Calculated properties

When K3Ag3As2 (space group R-3m, no. 166) is calculated with DFT (r2SCAN), the enthalpy of formation is -0.45 eV per atom.

We ran optB88-vdW on Sc3ZnGa2 (space group P4/mmm, no. 123) (remark: doubtful: it includes the strain energy of another functional's geometry) and found that its enthalpy of formation is -0.56 eV per atom.

We ran hybrid DFT (HSE06) on ordered Mg0.5Hg0.5Te (space group P-4m2, no. 115) (-0.5% biaxial strain parallel to (001)) and found that its theoretical energy gap is 1.37 eV.

We ran B1WC on wurtzite CdSe (space group P63mc) (+2% biaxial strain in the (10-10) plane) and found that its theoretical energy gap is 1.30 eV. In experiments on unstrained CdSe (P63mc), the band gap is 1.74 eV (300 K).

We ran DFT-PBEsol on Mg2LaS3 (space group P-3m1, no. 164) and found that its C33 is 141.0 GPa, its C44 is 54.40 GPa, its VRH Poisson's ratio is 0.256, its polycrystalline longitudinal elastic wave velocity vl is 5.891 km s⁻¹, its vt (polycrystal) is 3.376 km s⁻¹ and its Debye temperature derived from elastic moduli is 413.1 K.

We ran hybrid DFT (HSE06) on Cs2MgH4 (space group I4/mmm, no. 139) (+0.8% strain applied along the [100] axis) and found that its lattice constant c is 14.95 Å, its calculated density is 3.512 g cm⁻³, its mean nearest-neighbour distance is 2.316 Å, its distance from magnesium to the closest atom in its first coordination shell is 1.941 Å, its d_max from Mg to its first coordination shell is 2.168 Å and its average transverse strain is -0.197 %. As measured, unstrained Cs2MgH4 (I4/mmm) has a = 4.326, c = 14.76 Å (X-ray and neutron powder diffraction at ambient conditions).

We ran r2SCAN+D3(BJ) on Li6YLuP4 (space group C2/m, no. 12) and found that its volume per atom is 15.4 Å^3/atom.

When RbCuSe (space group P63/mmc, no. 194) is calculated with DFT (LDA), the volume per atom is 24.0 Å^3/atom.